First-principles data

crystal & space group & case & functional & formation energy from the elements [eV per atom] & observed \\
\hline
calcium tungsten oxide & Cmc21 & no spin & r2SCAN & -2.8 & CaWO4 (I41/a): formation enthalpy = -1645 kJ/mol (298 K, Barin's thermochemical tables) \\
Ga7Be3Pt2Ir8 & P4mm & - & r2SCAN & -0.5 & - \\
boron monoselenide & P-3m1 & - & HSE06+D3 & -0.2 & - \\
Ir2OsTi2Ge2 & I-42d & - & r2SCAN & -0.7 & - \\
Cs2SH2Se & Pm & - & r2SCAN+rVV10 & -0.9 & - \\
Ti3O4 & Cmmm & - & r2SCAN & -3.0 & - \\
hexagonal germania & - & - & HSE06 & -1.7 & formation enthalpy = -554.6 kJ/mol, or -1.916 eV/atom (powder, 298 K, fluorine combustion calorimetry) \\
AlGaSb2 & R3m & - & HSE06+D3 & -0.2 & - \\
RbGaGe4Se10 & P-1 & - & r2SCAN+rVV10 & -0.5 & - \\
NiAl3V4O16 & P-1 & - & r2SCANh & -2.6 & - \\
emplectite (CuBiS2) & - & - & rev-vdW-DF2 & -0.3 & formation enthalpy = -0.3581 eV/atom (298 K, EMF) \\
Th4N5 & R-3m & - & r2SCAN & -1.8 & - \\
Tl2Zr3B4 & P-3m1 & - & r2SCAN+rVV10 & -0.7 & - \\
Ge20Si3 & Pm-3n & - & HSE06 & 0.1 & - \\
Ag15Li3SbBr17 & P31m & - & r2SCAN+D4 & -0.5 & - \\
B11 AgTi & - & - & r2SCAN & 0.0 & formation enthalpy = -3.199 kJ/mol, or -0.01658 eV/atom (powder, direct synthesis calorimetry) \\